First-principles data

PBEsol predicts that tetragonal intermetallic MnPtAgPb in P4/nmm, tetragonal has a net magnetic moment μ of 1.04 μB/atom.
LDA predicts that rhombohedral ordered In0.5Al0.5P0.25Sb0.75 in R3m, rhombohedral (at the lattice parameters of In2Al2AsSb3) has a mean nearest-neighbour distance of 2.614 Å and an average P-site bond length (4 nearest neighbors) of 2.538 Å.
PET-OMat-S (machine-learned potential) gives a sheet of Sn2SeS3 (+0.75% biaxial strain in its plane) a lowest ω_opt(Γ) (< 0 if imaginary) of 63.67 cm⁻¹.
PBEsol gives Sc2AlN3 in C2/c (remark: doubtful) a me* of 0.30 m_e.
GW (G0W0@PBEsol) gives orthorhombic ordered InSe0.5S0.5 in Pmn2_1, orthorhombic a calculated lowest direct bandgap of 1.877 eV.
PBE gives rhombohedral lanthanum yttrium aluminum oxide (LaYAl2O6) in R32, rhombohedral a ΔHf of -3.30 eV per atom.
r2SCAN predicts that hexagonal lanthanum chromium germanide (LaCrGe3) in P6_3/mmc, hexagonal has a net magnetic moment μ of 0.31 μB/atom. When it is measured, the saturation moment per atom is 0.25 μB (hexagonal).
GFN1-xTB (tight binding) predicts that trigonal NbWS3Se in P3m1, trigonal has a density of states within about 0.2 eV of the Fermi energy of 0.744 states/eV per atom, an arithmetic mean of the Voigt and Reuss shear moduli of 19.49 GPa, a Hill Young's modulus EH of 52.19 GPa, a C11 of 134.6 GPa, a C12 of 40.63 GPa and a C13 of 14.76 GPa.